DFT results

Ba2Sr4ReTc5O18 (I4/mmm, #139) by hybrid DFT (HSE06) => volume 12.6 A^3/atom
titanium manganese nickel antimonide (Ti2MnNi4Sb4) (I-42m, #121) by r2SCANh => volume 18.2 A^3/atom
zinc sulfide (Zn2S3) (P-6m2, #187) by r2SCAN+rVV10 => volume 17.6 A^3/atom
lithium manganese oxide (Li10MnO6) (Pnma, #62) by r2SCAN+U => volume 8.8 A^3/atom
Cu2TiO4 (P21/c) by DFT (r2SCAN) => volume 11.3 A^3/atom
LaGaAl (P6/mmm) by DFT (r2SCAN) => volume 24.8 A^3/atom
Mn-Cu compound MnCu2 (P-3m1, #164) by DFT (r2SCAN) => volume 12.4 A^3/atom
As2S3 (R3c), no spin by r2SCAN+rVV10 => volume 25.8 A^3/atom; vs measured: As2S3 (P21/c): volume = 23.14 Å³/atom (diffraction)
KAl2SbO6 (C2/m) by DFT (r2SCAN) => volume 12.2 A^3/atom
Ni3GeS5 (P21/m, #11) by r2SCAN+rVV10 => volume 16.2 A^3/atom
neodymium cobalt manganese oxide (Nd2CoMnO6) (P21/c, #14) by hybrid DFT (HSE06) => volume 11.5 A^3/atom
MgBe4CN2 (R-3m, #166) by DFT (r2SCAN) => volume 7.3 A^3/atom
scandium nickel boride (ScNi3B) (Pm-3m, #221) by DFT (r2SCAN) => volume 11.7 A^3/atom
Mg-Ta-Mn compound MgTa2Mn (P4/mmm, #123) by DFT (r2SCAN) => volume 16.8 A^3/atom
bismuth vanadium oxide (BiV2O6) (P-1, #2) by r2SCAN+U => volume 12.5 A^3/atom
MgCuSn (F-43m) by DFT (r2SCAN) => volume 19.6 A^3/atom; vs measured: volume = 20.09 Å³/atom (diffraction)